DFT results

According to revPBE, green phase CuGd₂BaO₅ (remark: of the electrons alone, at long wavelengths) has a refractive index of 2.54 and a birefringence magnitude of 0.427.
At the r²SCAN level, bismuthinite (Bi₂S₃) (remark: of the electrons alone, at long wavelengths) shows a refractive index of 3.31 and a birefringence magnitude of 0.644.
According to r²SCAN, cubic ZrBaO₃ (cell and ions relaxed in r2SCAN+rVV10) (remark: of the electrons alone, at long wavelengths) has a refractive index of 2.12 and a birefringence magnitude of 0.000.
According to HSE, Nb₂Mn₄O₉ (P3̄c1) (with r2SCAN cell and atomic positions) (remark: on the structure from r²SCAN, of the electrons alone, at long wavelengths) has a refractive index of 2.17 and a birefringence magnitude of 0.0775.
According to RPBE, β-PbF₂ (remark: of the electrons alone, at long wavelengths) has a refractive index of 1.79 and a birefringence magnitude of 0.000. Experiment gives PbF2 (Fm-3m) a refractive index of 1.73 (cubic, at 2000 nm).
At the r2SCAN with independent particles and r2SCAN's gap, at long wavelengths level, fluorite CeO₂ (with r2SCAN cell and atomic positions) shows a refractive index of 2.64 and a birefringence magnitude of 0.000. Experimentally, it has a refractive index of 2.2 (fluorite, infrared).
At the PBEsol+U level, Gd2CuO4 (I4/mmm) (on the r2SCAN structure) (remark: on the structure from r²SCAN, of the electrons alone, at long wavelengths) shows a refractive index of 2.63 and a birefringence magnitude of 0.650.
According to GGA-PBEsol, zinc-blende InP (F-43m) (on the r2SCAN+rVV10 structure) (remark: on the structure from r²SCAN+rVV10, of the electrons alone, at long wavelengths) has a refractive index of 3.41 and a birefringence magnitude of 0.000. In experiments on it, the refractive index is 3.1 (approximate).
At the HSE level, tetragonal BaO₂ (remark: of the electrons alone, at long wavelengths) shows a refractive index of 1.79 and a birefringence magnitude of 0.0629. In the lab, it shows a refractive index of 1.775 (at 589 nm, middle principal value).
According to PBE0, bixbyite In2O3 (Ia-3) (remark: of the electrons alone, at long wavelengths) has a refractive index of 2.00 and a birefringence magnitude of 0.000. Measurements on it find a refractive index of 2.08 (cubic, Tl2O3 type, at 589.3 nm).
According to GGA-PBEsol, BN (F-43m) (on the r2SCAN structure) (remark: on the structure from r²SCAN, of the electrons alone, at long wavelengths) has a refractive index of 2.15 and a birefringence magnitude of 0.000. In the lab, it shows a refractive index of 2.117 (zincblende, nominally at 540-590 nm). In the lab, BN (hexagonal layered (hBN), P63/mmc) shows a size of the birefringence of 0.9 (single crystal, at 250 nm, optically negative, imaging spectroscopic ellipsometry).
According to revPBE, Ga₂SrS₄ (Fddd) (remark: of the electrons alone, at long wavelengths) has a refractive index of 2.24 and a birefringence magnitude of 0.254.